Simulation summary

[BLYP] Cs2MnSnTe4 (Fddd, no. 70), uniaxially strained by +2.4% along [010]: mean electron mass = 0.30 m_e
[r2SCAN] TiS2 (Pa-3, no. 205): calculated band gap = 0.00 eV; vs observed: TiS2 (1T, P-3m1): band gap 0.17 eV
[r2SCAN+rVV10] Ga2ScBN4 (P3m1), on the lattice of Ga2AlBN4: mean electron mass = 0.58 m_e
[PBE] HfGeSi2O8 (I-4m2, no. 119), -3% (001) biaxial strain, out-of-plane dimension fixed: calculated smallest direct gap = 2.303 eV
[optB88-vdW] InGaAl2O6 (R3, no. 146), uniaxially strained by +3% along [11-20]: mean electron mass = 0.29 m_e
[GFN1-xTB (tight binding)] AlP (P6_3/mmc, no. 194) (remark: doubtful: it relaxed to a cell whose proportions differ from the given one's by over 8%; without LO-TO splitting): top optical phonon = 461 cm-1
[MACE-MPA-0 (machine-learned potential)] Nb2O5 (I4/mmm): volume = 19.4 Å³/atom; vs observed: Nb2O5 (C2/c): volume 11.91 Å³/atom (diffraction)
[PBEsol] CoNi4Al5 (P4/mmm), -1% uniaxial strain along [100]: volume = 11.6 Å³/atom
[LDA] BaPbHf2O6 (P4/mmm, no. 123), -3% (001) biaxial strain, out-of-plane dimension fixed (remark: doubtful): hole mass (harmonic mean over directions) = 1.432 m_e
[r2SCAN] BaPbSn2O6 (Amm2, no. 38): lowest optical phonon at the zone centre (negative if imaginary) = -25.97 cm⁻¹
[PBE] Fe3CoNi2 (C2/m, no. 12), +2% strain along [001], no Poisson relaxation: density of states within about 0.2 eV of the Fermi level = 0.908 states/eV per atom, spin polarisation near the Fermi level = -62.76 %, largest spin moment on one atom = 2.653 μB, uniaxial stress, positive in tension = 5.984 GPa
[PBE] CsLuTi2O6 (P4/mmm, no. 123), in the CsNdTi2O6 lattice: mean distance to the nearest neighbour = 2.125 Å, mean distance from the Lu site to its 12 nearest neighbours = 2.658 Å
[SevenNet-l3i5 (machine-learned potential)] Mg2Hg3S5 (Imm2, no. 44): volume = 25.5 Å³/atom
[PET-OMat-S (machine-learned potential)] In2PSb (R3m, no. 160): volume = 31.3 Å³/atom
[HSEsol] MnTe (P63/mmc) (remark: not the ground state): calculated band gap = 0.00 eV; vs observed: MnTe (NiAs type, P63/mmc): band gap 1.3 eV
[PBEsol] high-temperature V3O5 (C2/c), -1% biaxial strain in the (001) plane: lattice constant a = 9.875 Å, lattice constant b = 4.867 Å, lattice constant c = 7.069 Å, density = 4.904 g/cm³, mean distance to the nearest neighbour = 1.900 Å, shortest distance from O to its first shell of neighbours = 1.833 Å; vs observed: unstrained V3O5 (P2/c): density 4.73 g/cm³
[PBEsol] Y3In2Al2GaN8 (Cm), +2.4% uniaxial strain along [100]: volume = 12.1 Å³/atom
[SevenNet-0 (machine-learned potential)] InGaAlAs3 (P3m1, no. 156), uniaxially strained by -0.75% along [11-20] (remark: without LO-TO splitting): top optical phonon = 289 cm-1
[PBEsol] Ga3As2Sb (F222, no. 22), I-4m2 configuration: volume = 24.6 Å³/atom
[PBEsol] Ta3NbO10 (Pm, no. 6): energy of formation = -2.87 eV/atom
[optB88-vdW] SiGe (P3m1, no. 156): volume = 22.1 Å³/atom
[PBEsol] IrCu (P-6m2, no. 187), (0001) plane strained biaxially by +1.5%: density of states within about 0.2 eV of the Fermi level = 1.263 states/eV per atom, mean Fermi velocity = 2.829 10⁵ m/s, energy relative to the unstrained cell = 9.852 meV/atom, mean in-plane stress, positive in tension = 7.752 GPa
[SevenNet-0 (machine-learned potential)] LuLaSn6 (P4/mmm, no. 123): volume = 26.8 Å³/atom
[PBE] Cs2TiWI6 (P-3m1, no. 164): volume = 39.4 Å³/atom